Calculated properties

| Formula | Symmetry | Case | Functional | Remark | Result | experiment |
|---|---|---|---|---|---|---|
| Mo4HfN4 | I4/m | - | PBEsol | - | density of states within about 0.2 eV of the Fermi energy 0.461 states/eV per atom | - |
| Mn6CN2 | P-31m | P = 15 GPa | PBEsol | - | total magnetic moment per atom 1.03 μ_B/atom | - |
| AlPrBaO4 | I4mm | - | SevenNet-l3i5 (machine-learned potential) | doubtful: it relaxed to a cell whose proportions differ from the given one's by over 8% | elastic constant C44 71.59 GPa; Poisson's ratio from the Hill-averaged bulk and shear moduli 0.260; polycrystalline longitudinal elastic wave velocity v_l 5.689 km s⁻¹; speed of sound (shear waves, polycrystal) 3.239 km s⁻¹; Debye characteristic temperature from elastic data 444.1 K | - |
| RhRu6Pt | P-6m2 | - | HSE06 | - | E_f 0.03 eV/atom | - |
| Al2CuTi | P4/mmm | - | HSE06 | - | density of states within about 0.2 eV of the Fermi energy 0.310 states/eV per atom; average v_F 6.383 10⁵ m/s | - |
| Ni4PtFe3 | C2/m | under biaxial strain of -3% in the (010) plane | HSE06 | - | computed energy gap 0.00 eV | - |
| C32H34N2O2S2 | P-1 | - | rVV10 | doubtful: the cell isn't fully relaxed | atomic volume 8.9 Å^3/atom | volume = 9.44 Å³/atom (173 K, diffraction) |
| LaLuGeN2O2 | P3m1 | - | r²SCAN | - | atomic volume 16.6 Å^3/atom | - |
| Mg4CdHgTe6 | P1 | - | B3LYP | - | computed lowest direct bandgap 2.446 eV | - |
| Cu3V | Pm-3m | - | HSE06 | - | lowest zone-center optical phonon frequency (negative if imaginary) 151.4 cm⁻¹ | - |
| AgNdSeTe | R-3m | - | PBEsol | - | mass density 7.050 g/cm^3; average nearest-neighbor distance 2.835 Å; lattice parameter along the a axis 4.652 Å; lattice parameter c 34.59 Å; average of the 7 shortest interatomic distances from the Nd site 3.065 Å | - |
| AlSeCl | Pmmn | at 2 GPa | r2SCAN+D3(BJ) | - | atomic volume 20.2 Å^3/atom | - |
| fluorite-type SiO2 | Fm-3m | - | rSCAN | doubtful: it includes the strain energy of another functional's geometry | ΔE relative to Pa-3 781.9 meV/atom | - |
| GaNiMg | I4mm | at the lattice parameters of MgPdGa | r²SCAN | - | bulk elastic modulus 53 GPa | - |
| CuS | P6_3mc | - | PBEsol | - | atomic volume 16.8 Å^3/atom | CuS (P63/mmc): volume = 16.96 Å³/atom (295 K, diffraction) |
| Ba3NiO4 | R-3c | +2% uniaxial strain along [0001] | WC | - | largest on-site spin moment 1.248 Bohr magnetons | - |